DFT results

Compound	Space group	Case	Functional	Remark	top zone-centre optical mode [cm^-1]	expt.
CdZnSeO	I212121	-	DFT (PBEsol)	without LO-TO splitting	483	-
TiS2	-	sheet, on the lattice of TiSe2	r²SCAN+SOC	without LO-TO splitting	355	-
C4 Cr1 Nb1 Ti6	P-6m2, hexagonal	-	PET-OMat-S (machine-learned potential)	without LO-TO splitting	679	-
Hf1 Mo1 S4	P2/m, monoclinic	-	PBE+D3(BJ)	without LO-TO splitting	361	-
Se1 Te1 W1	P6_3mc, hexagonal	-2.25% (0001) biaxial strain, out-of-plane dimension fixed	PBE+D3(BJ)	without LO-TO splitting	286	-
calcium fluoride (CaF2)	P4_2/mnm, tetragonal	-	DFT (PBE)	without LO-TO splitting	413	CaF2 (fluorite, Fm-3m): highest zone-centre phonon = 323 cm⁻¹ (single crystal, 300 K, Raman spectroscopy)
PbSnS2	R-3m	-	CHGNet 0.3.0 (machine-learned potential)	without LO-TO splitting	184	-
Mo1 S2 Se2 W1	P-6m2, hexagonal	+2.4% biaxial strain parallel to (0001)	PBE+D3(BJ)	without LO-TO splitting	442	-
rock-salt scandium mononitride	-	+0.8% biaxial strain parallel to (001)	DFT (PBEsol)	without LO-TO splitting	320	ScN (Fm-3m): highest zone-centre phonon = 340.7 cm⁻¹ (film, spectroscopic ellipsometry)
Al1 Ga1 In2 O6	R3, rhombohedral	-	SevenNet-l3i5 (machine-learned potential)	without LO-TO splitting	635	-
indium(I) sulfide (In2S)	Pn-3m, cubic	-	DFT (PBE)	without LO-TO splitting	106	-
CuInBr4	P2/m	-	DFT-LDA	without LO-TO splitting	206	-
Bi2 O6 Pb1 Zr1	Pmm2, orthorhombic	-	MACE-MPA-0 (machine-learned potential)	without LO-TO splitting	710	-
stishovite (silicon dioxide)	P4_2/mnm, tetragonal	under uniaxial strain of +4.5% in the [110] direction, other dimensions fixed	DFT (PBEsol)	without LO-TO splitting	890	unstrained SiO2 (rutile (stishovite), P42/mnm): highest zone-centre phonon = 967 cm⁻¹ (Raman scattering)
MgCo3O4	P3m1	-	rigid-ion Morse (force field)	not the ground state; without LO-TO splitting	642	-
V2C	Fd-3m	-	GFN1-xTB (tight binding)	without LO-TO splitting	502	-
cadmium telluride (CdTe)	-	+3% shear, axes [110] and [001]	SevenNet-0 (machine-learned potential)	without LO-TO splitting	127	unstrained CdTe (F-43m): highest zone-centre phonon = 141 cm⁻¹ (Raman scattering)
C1 Ge1 Si2	P-4m2, tetragonal	+2% biaxial strain parallel to (001)	GFN1-xTB (tight binding)	without LO-TO splitting	468	-
Al1 As3 Ga2	Imm2, orthorhombic	+1.6% (001) biaxial strain, out-of-plane dimension fixed	DFT (PBEsol)	without LO-TO splitting	341	-
Ag6 Bi1 Sn1	Pmm2, orthorhombic	-	PET-MAD-S 1.6 (machine-learned potential)	without LO-TO splitting	141	-
Hg1 Pb1 S1 Se1	Pmm2, orthorhombic	-	DFT-LDA	without LO-TO splitting	227	-
tungsten digermanide (WGe2)	I4/mmm, tetragonal	at the lattice parameters of WSi2	DFT (PBE)	without LO-TO splitting	314	-
rhombohedral Al4C3	R-3m	+3.6% biaxial strain in the (11-20) plane, other dimensions held	DFT (PBE)	without LO-TO splitting	753	unstrained Al4C3 (R-3m): highest zone-centre phonon = 864.4 cm⁻¹ (powder, Raman)
Co1 Ni1 Pt2	Pmmm, orthorhombic	-	EAM (force field)	without LO-TO splitting	245	-
Al1 Ga1 In1 Sb3	Imm2, orthorhombic	+4.5% shear, axes [010] and [100]	DFT (PBEsol)	without LO-TO splitting	316	-
Al1 Ga1 N1 P1	P3m1, trigonal	-	DFT-LDA	without LO-TO splitting	556	-
Ag1 Li2	P6/mmm, hexagonal	at the lattice parameters of Li2Pt	DFT (PBEsol)	without LO-TO splitting	496	-
rubidium hexafluorobromate(V) (RbBrF6)	R-3, rhombohedral	at the lattice parameters of CsBrF6	vdW-DF-C09	without LO-TO splitting	518	unstrained RbBrF6 (R-3): highest zone-centre phonon = 564 cm⁻¹ (powder, Raman spectroscopy at room temperature)
NiSi2	Fm-3m	-	DFT (PBE)	without LO-TO splitting	313	-
Ba1 O6 Pb1 Zr2	Pmm2, orthorhombic	-	MACE-MPA-0 (machine-learned potential)	without LO-TO splitting	690	-
titanium mononitride (TiN)	-	-1% biaxial strain parallel to (001)	MEAM (force field)	without LO-TO splitting	500	-
B3 zinc(II) oxide	-	-1.5% biaxial strain parallel to (110)	PET-OMat-S (machine-learned potential)	without LO-TO splitting	377	ZnO (P63mc): highest zone-centre phonon = 552 cm⁻¹ (the silent B1 mode, at 10 K, by inelastic neutron scattering, on a single crystal)